Simulation summary

InCu<sub>4</sub>Gd (F-43m, #216) by DFT-r2SCAN -> largest atomic moment 7.07 μB, magnetisation 0.00 T, size of the spin polarisation at Fermi level 0.00 %, lead of parallel spins over the best other order -8 meV per magnetic atom [measured: ordered moment = 6.9 μB (for Gd, 2 K, hot-neutron powder diffraction)]
Ba4Pd3 (C2/m) by DFT-r2SCAN (remark: the magnetic order is undecided) -> largest atomic moment 0.03 μB, magnetisation 0.01 T, size of the spin polarisation at Fermi level 4 %
Sn<sub>3</sub>Ce (Pm-3m, #221) by r2SCAN+rVV10 -> largest atomic moment 0.95 μB, magnetisation 0.00 T, size of the spin polarisation at Fermi level 0.00 %, lead of parallel spins over the best other order -36 meV per magnetic atom
Mn2VO5 (C2/c) by DFT-HSE06 -> largest atomic moment 4.16 μB, magnetisation 0.12 T, lead of parallel spins over the best other order -35 meV per magnetic atom
Cu9Co3B8O24 (P1) by r2SCAN+U -> largest atomic moment 2.63 μB, magnetisation 0.00 T, lead of parallel spins over the best other order -12 meV per magnetic atom
In<sub>15</sub>RuAs<sub>16</sub> (I-43m, #217) by r2SCAN+rVV10 (remark: the magnetic order is undecided) -> largest atomic moment 0.39 μB, magnetisation 0.01 T, size of the spin polarisation at Fermi level 58 %, lead of parallel spins over the best other order 2 meV per magnetic atom
Fe<sub>2</sub>Mn<sub>5</sub> (C2/c, #15) by DFT-r2SCAN -> largest atomic moment 3.58 μB, magnetisation 0.00 T, size of the spin polarisation at Fermi level 0.00 %
SmFe2Co2B (Cmm2) by DFT-r2SCAN (remark: 4f moments left out) -> largest atomic moment 2.90 μB, magnetisation 0.00 T, size of the spin polarisation at Fermi level 0.00 %, lead of parallel spins over the best other order -15 meV per magnetic atom [measured: SmFe2Co2B (CeCo4B type, P6/mmm): saturation magnetisation = 0.891 T (4.2 K)]
TcTi<sub>15</sub>Pb<sub>16</sub>O<sub>48</sub> (I4mm, #107) by DFT-r2SCAN -> largest atomic moment 1.50 μB, magnetisation 0.00 T, lead of parallel spins over the best other order -1 meV per magnetic atom
Cr<sub>4</sub>Sn<sub>3</sub>SbP<sub>8</sub>O<sub>32</sub> (Cm, #8) by r2SCAN+U (remark: the magnetic order is undecided) -> largest atomic moment 3.04 μB, magnetisation 0.30 T, size of the spin polarisation at Fermi level 100 %, lead of parallel spins over the best other order 0.0 meV per magnetic atom
CuMn2F9 (P-3m1) by DFT-r2SCAN -> largest atomic moment 2.91 μB, magnetisation 0.43 T, size of the spin polarisation at Fermi level 100 %, lead of parallel spins over the best other order 31 meV per magnetic atom
Mo<sub>2</sub>S<sub>3</sub> (P2<sub>1</sub>/m, #11) by r2SCAN+rVV10 (remark: the magnetic order is undecided) -> largest atomic moment 0.10 μB, magnetisation 0.02 T, size of the spin polarisation at Fermi level 31 %, lead of parallel spins over the best other order 3 meV per magnetic atom
Al<sub>5</sub>Co<sub>6</sub>Ta (Cmmm, #65) by DFT-r2SCAN -> largest atomic moment 0.88 μB, magnetisation 0.00 T, size of the spin polarisation at Fermi level 0.00 %, lead of parallel spins over the best other order -11 meV per magnetic atom
VTa<sub>4</sub>Ge<sub>3</sub> (I4/mcm, #140) by DFT-r2SCAN -> largest atomic moment 0.81 μB, magnetisation 0.00 T, size of the spin polarisation at Fermi level 0.00 %, lead of parallel spins over the best other order -9 meV per magnetic atom
MoTa<sub>7</sub>Ga<sub>8</sub>F<sub>48</sub> (P1, #1) by DFT-r2SCAN (remark: the magnetic order is undecided) -> largest atomic moment 0.50 μB, magnetisation 0.01 T, lead of parallel spins over the best other order 0.0 meV per magnetic atom
CdMnTeO6 (P312) by r2SCAN+U (remark: the magnetic order is undecided) -> largest atomic moment 2.62 μB, magnetisation 0.33 T, lead of parallel spins over the best other order 0.0 meV per magnetic atom